GaCr2SmC in Cmcm, #63; PBE; V/N: 15 A^3/atom
NiFeB2 in I-4m2, #119, biaxially strained by -3% in the (110) plane; MACE-MPA-0 (machine-learned potential); V/N: 7 A^3/atom
ordered Sr0.5Ca0.5TiO3 in R3m, #160; MACE-MPA-0 (machine-learned potential); V/N: 12 A^3/atom
NbCrS4 in Cmmm, #65, alternating spin-up and spin-down (010) planes; PBEsol; V/N: 18 A^3/atom
SnCdSSe in P4/mmm, #123, pressurized to 2 GPa; SevenNet-0 (machine-learned potential); V/N: 24 A^3/atom
8H-SiC in P63mc, started as P63mc (form 1); LDA; V/N: 10 A^3/atom; vs expt.: volume 10.34 Å³/atom (8-layer polytype, diffraction)
Nb2TaN3 in I4/mmm, #139; SevenNet-l3i5 (machine-learned potential) (remark: doubtful: it relaxed to a cell whose proportions differ from the given one's by over 8%); V/N: 11 A^3/atom
ordered Ga0.5Al0.5N in P3m1, #156, ε_[0001] = +2%, uniaxial; SevenNet-l3i5+D3(BJ) (machine-learned potential); V/N: 11 A^3/atom
WRuN2 in Pmm2; LDA; V/N: 10 A^3/atom
Sc3Nb3Ni10B4 in Amm2; PBE; V/N: 12 A^3/atom
CuSbC2O6 in R-3, #148, pressurized to 1.5 GPa; PBEsol; V/N: 11 A^3/atom
ordered CuIn0.5Ga0.5O2 in C2/m, #12, ε_[001] = +1%, uniaxial; PET-OMAD-S (machine-learned potential); V/N: 12 A^3/atom
Li2Na2OSe in R-3m, #166; PBEsol; V/N: 17 A^3/atom
CdZn3Te4 in Cm, -1.5% biaxial strain in the (001) plane; PBEsol; V/N: 29 A^3/atom
ordered In0.5Ga0.25Al0.25As in Pm, #6; SevenNet-0 (machine-learned potential); V/N: 27 A^3/atom
NbTiHf2N4 in Pmmm, #47, biaxially strained by -1% in the (100) plane; PET-OMat-S (machine-learned potential); V/N: 11 A^3/atom
Al5Ni in Amm2, #38; MACE-MPA-0 (machine-learned potential); V/N: 15 A^3/atom
α-FeLiPO4, ε_[100] = +1%, uniaxial; PET-OMat-S (machine-learned potential) (remark: not the ground state); V/N: 11 A^3/atom; vs expt.: unstrained FeLiPO4 (Pnma): volume 10.39 Å³/atom (293 K, diffraction)
YCu4Al8 in I4/mmm; PBEsol; V/N: 15 A^3/atom
ordered Sr0.5Ca0.5 in Pmma, #51; PET-OMat-S (machine-learned potential); V/N: 48 A^3/atom
ordered PtNiGe0.5Si1.5 in Pm, #6; SevenNet-0 (machine-learned potential); V/N: 14 A^3/atom
VSi6C7 in R3m, #160; PBE; V/N: 11 A^3/atom
Ge3SnZr2O9 in Cmmm, #65, pressurized to 12 GPa; MACE-MPA-0 (machine-learned potential); V/N: 13 A^3/atom
FeRuTe2Se2 in P2/m, #10, biaxially strained by +0.5% in the (100) plane; PBE (remark: doubtful); V/N: 20 A^3/atom